First-principles data

| Compound | Space group | System | lab value | Theory | Remark | Result |
|---|---|---|---|---|---|---|
| NbVO₅ | Pmn2₁ | - | - | r2SCAN meta-GGA | - | formation energy from the elements -2.65 eV atom⁻¹ |
| Co₄Pd | R3̄m | - | - | r2SCAN+rVV10 | - | shear modulus μ 99 GPa; Young's modulus (Y) 258 GPa |
| Ru3B4 | P63/mmc | - | - | revTPSS | - | net spin moment 0.00 μB/atom |
| hauerite (MnS2) | Pa-3 | (110) surface | - | r2SCAN+rVV10 | may be polar | surface energy 0.79 J/m² |
| titania | P3̄m1 | - | TiO2 (P42/mnm): volume 10.39 Å³/atom (diffraction) | r2SCAN+rVV10 | - | average volume per atom 11.5 Å³ per atom |
| HfSn₂O₆ | I4/mmm | - | - | r2SCAN+rVV10 | - | net spin moment 0.00 μB/atom |
| Bi2SnO6 | P312 | - | - | r2SCAN meta-GGA | - | shear modulus μ 58 GPa; Young's modulus (Y) 152 GPa |
| YRhOsS5 | C2/m | - | - | r2SCAN+rVV10 | - | calculated electronic band gap 0.79 eV |
| InMoF₆ | R3̄ | - | - | r2SCAN meta-GGA | - | average volume per atom 14.4 Å³ per atom |
| CsSrFe₃O₆ | Pca2₁ | - | - | r2SCAN+U | - | highest magnetic moment on any atom 3.69 μB; volume magnetization μ_0M 0.00 T; energy of the lowest non-ferromagnetic order relative to the ferromagnetic state -312 meV per magnetic atom |
| HgZnF₄ | Cmc2₁ | - | - | r2SCAN meta-GGA | - | net spin moment 0.00 μB/atom |
| GaSiAsO₅ | Cmcm | - | - | r2SCAN+rVV10 | - | net spin moment 0.00 μB/atom |